First-principles data

HfGeSi (F222) by PET-OMat-S (machine-learned potential) -> formation energy -0.4 eV per atom
VNb2TaO8 (Cmm2) by DFT-PBEsol -> volume 11 Å³ per atom
NiWO4 (P2/c), spins alternating (001) planes by BLYP -> calculated band gap 1.0 eV [experimental value: NiWO4 (wolframite, P2/c): band gap 2.97 eV]
Hf4CO3 (Pmmm) by MACE-MPA-0 (machine-learned potential) (remark: without LO-TO splitting) -> highest zone-center phonon frequency 523 cm⁻¹
TaNbN2 (P2/m) by DFT (r2SCAN) -> density of states within about 0.4 eV of the Fermi level 0.401 states/eV per atom
beta-tin Ge (I4_1/amd) by DFT (r2SCAN) -> volume 19 Å³ per atom [experimental value: Ge (Fd-3m): volume 22.63 Å³/atom (298 K, diffraction)]
calcite-type MnCO3, +2% biaxial strain in the (10-10) plane, other dimensions held by DFT-PBE -> largest spin moment on one atom 4.840 μB [experimental value: unstrained MnCO3 (calcite, R-3c): ordered moment 5 μB (for Mn)]
YNbO4 (P-4m2) by DFT-PBEsol (remark: doubtful) -> hole mass (harmonic mean over directions) 1.340 m_e
Cu6AlGe (Pmm2), -2% biaxial strain in the (100) plane by SevenNet-l3i5 (machine-learned potential) -> energy relative to the unstrained cell 5.443 meV/atom, mean in-plane stress, positive in tension -3.633 GPa
Pb2CGe (R3m) by DFT-PBEsol -> density 8.403 g/cm³, mean distance to the nearest neighbour 2.442 Å, lattice constant a 4.057 Å, lattice constant c 41.51 Å, mean distance from the Pb site to its first shell of neighbours 2.484 Å
inverse spinel Mg2SnO4 (Imma) by DFT (LDA) (remark: doubtful) -> hole mass (harmonic mean over directions) 2.462 m_e
ZrSi2N4 (R3m) by PET-OMAD-S (machine-learned potential) -> formation energy -1.0 eV per atom
wurtzite InN by DFT-PBEsol -> lowest optical phonon at the zone centre (negative if imaginary) 83.90 cm⁻¹
beta-tridymite SiO2 (P63/mmc) by GLLB-SC -> calculated smallest direct gap 10.04 eV [experimental value: SiO2 (P42/mnm): optical gap 8.75 eV (single crystal, 290 K, optical absorption threshold)]
GeBiGaSe4, 2D sheet, on the lattice of GeBiSbSe4 by HSE06@PBE -> electron affinity 5.0 eV
BaPbZrNbO6 (P4_2/mmc) by MACE-MPA-0 (machine-learned potential) -> volume 15 Å³ per atom
Gd2AuGeSi2 (Fmmm) by PBE+U -> formation energy -0.7 eV per atom
TiTaO4 (I-4m2), +2% uniaxial strain along [100], other dimensions held by DFT-PBE -> mean distance to the nearest neighbour 2.006 Å, shortest distance from O to its first shell of neighbours 1.978 Å, longest distance from O to its first shell of neighbours 2.129 Å
alpha-GeTe by HSE03 -> calculated smallest direct gap 1.100 eV
AlP (P-6m2) by DFT (LDA) -> density of states within about 0.2 eV of the Fermi level 0.177 states/eV per atom, mean Fermi velocity 4.206 10⁵ m/s, elastic constant C11 134.8 GPa, elastic constant C12 171.6 GPa, elastic constant C13 34.22 GPa, elastic constant C33 31.95 GPa
Ti2N2O (Cmc21) by DFT-PBE -> mean electron effective mass 0.94 electron masses
monoclinic NiP2 (C2/c) by DFT-PBE -> volume 15 Å³ per atom [experimental value: volume 14.59 Å³/atom (diffraction)]
RbSrLaWO6 (F-43m) by DFT (LDA) -> volume 15 Å³ per atom
ordered Sn1.5GeSi0.5N4 (Pm) by PET-OMat-S (machine-learned potential) -> volume 14 Å³ per atom